[HSE06+BSE] Rb₂CaZnF₆ [No. 225]: ground-state direct-exciton binding energy = 2.562 eV, BSE refractive index at 589 nm = 1.517
[HSE06+BSE] GaNbO4 [Pnc2]: ground-state direct-exciton binding energy = 0.598 eV, energy of the first bright exciton = 4.184 eV, BSE refractive index at 589 nm = 2.383
[HSE06+BSE] CsCl [P63/mmc]: ground-state direct-exciton binding energy = 1.010 eV, energy of the first bright exciton = 5.093 eV, BSE refractive index at 589 nm = 1.702 [measured: CsCl (cubic, Pm-3m): refractive index 1.64 (single crystal, at 589 nm, 298 K)]
[HSE06+BSE] Mg₅ZnO₆ [No. 187]: ground-state direct-exciton binding energy = 0.812 eV, energy of the first bright exciton = 3.773 eV, onset of the high-absorption region (α ≥ 10/μm) = 3.650 eV, R at 589 nm = 8.212 %, n(589 nm) = 1.803
[HSE06+BSE] delafossite LaCuO₂ [No. 166], +1% [11-20] uniaxial strain (remark: doubtful): ground-state direct-exciton binding energy = 0.677 eV, energy of the first bright exciton = 3.216 eV, BSE refractive index at 589 nm = 2.296
[HSE06+BSE] dimagnesium tricarbide [No. 12], +1.2% [001] uniaxial strain: ground-state direct-exciton binding energy = 0.278 eV, energy of the first bright exciton = 2.659 eV, BSE refractive index at 589 nm = 2.875
[HSE06+BSE] KAg₂InCl₆ [No. 148]: ground-state direct-exciton binding energy = 1.122 eV, BSE refractive index at 589 nm = 1.846
[G0W0+BSE] Al₂TeSe₄ [No. 87] (remark: doubtful: the k-mesh, or the interpolation on it, may be too coarse): ground-state direct-exciton binding energy = 0.413 eV
[HSE06+BSE] hafnium(IV) oxide [No. 31]: ground-state direct-exciton binding energy = 0.771 eV, energy of the first bright exciton = 5.208 eV, BSE refractive index at 589 nm = 2.175 [measured: HfO2 (phase not stated): refractive index 1.95 (infrared)]
[HSE06+BSE] ditantalum pentoxide [No. 65], pressurized to 4.5 GPa: ground-state direct-exciton binding energy = 0.509 eV, BSE refractive index at 589 nm = 2.360 [measured: Ta2O5 (phase not stated) at ambient pressure: refractive index 2.24 (single crystal, at 514.5 nm)]
[HSE06+BSE] SrPbTeO6 [P312]: ground-state direct-exciton binding energy = 0.635 eV, BSE refractive index at 589 nm = 2.071
[HSE06+BSE] BaMg₂As₂O₈ [No. 148], pressurized to 4.5 GPa: ground-state direct-exciton binding energy = 0.801 eV, energy of the first bright exciton = 4.952 eV, BSE refractive index at 589 nm = 1.845
[G0W0+BSE] silicon(IV) oxide [No. 182], [11-20]–[1-100] shear strain: +2.25%: ground-state direct-exciton binding energy = 1.479 eV, BSE refractive index at 589 nm = 1.488 [measured: unstrained SiO2 (quartz, P3121): refractive index 1.5 (mean value); unstrained SiO2 (α-quartz, P3121): exciton binding energy 0.6 eV (single crystal, approximate, absorption edge minus first exciton peak)]
[HSE06+BSE] Cs2GeF2Cl4 [I4/mmm], at 1 GPa: ground-state direct-exciton binding energy = 1.692 eV, energy of the first bright exciton = 3.387 eV, BSE refractive index at 589 nm = 1.744
[G0W0+BSE] LiHgBiF₆ [No. 143]: ground-state direct-exciton binding energy = 1.462 eV, energy of the first bright exciton = 5.600 eV, BSE refractive index at 589 nm = 1.770
[HSE06+BSE] Lu₂AsPO₈ [No. 119] (remark: doubtful): ground-state direct-exciton binding energy = 0.866 eV, BSE refractive index at 589 nm = 1.882
[HSE06+BSE] SnB₂O₃F₂ [No. 157]: ground-state direct-exciton binding energy = 0.862 eV, energy of the first bright exciton = 5.151 eV, BSE refractive index at 589 nm = 1.948
[HSE06+BSE] CsRbTeF₆ [No. 143], biaxially strained by +1% in the (0001) plane: ground-state direct-exciton binding energy = 2.163 eV, energy of the first bright exciton = 4.128 eV, BSE refractive index at 589 nm = 1.681
[HSE06+BSE] dilithium oxide [No. 136], -0.75% [100] uniaxial strain: ground-state direct-exciton binding energy = 0.712 eV, energy of the first bright exciton = 4.505 eV, BSE refractive index at 589 nm = 1.887 [measured: unstrained Li2O (Fm-3m): refractive index 1.644 (at 589 nm, handbook value)]
[HSE06+BSE] GeSe2O6 [P21/c], -0.5% biaxial strain in the (100) plane: ground-state direct-exciton binding energy = 0.816 eV, energy of the first bright exciton = 5.099 eV, BSE refractive index at 589 nm = 1.968
[HSE06+BSE] SnHfF₆ [No. 225]: ground-state direct-exciton binding energy = 0.843 eV, energy of the first bright exciton = 4.997 eV, BSE refractive index at 589 nm = 1.628
[HSE06+BSE] tetragonal strontium hafnium oxide [No. 140]: ground-state direct-exciton binding energy = 0.560 eV, BSE refractive index at 589 nm = 2.133
[HSE06+BSE] ScTlGeI₆ [No. 149]: ground-state direct-exciton binding energy = 0.601 eV, energy of the first bright exciton = 2.493 eV
[HSE06+BSE] ScCdAlO₄ [No. 160]: ground-state direct-exciton binding energy = 0.658 eV, energy of the first bright exciton = 3.068 eV, BSE refractive index at 589 nm = 2.088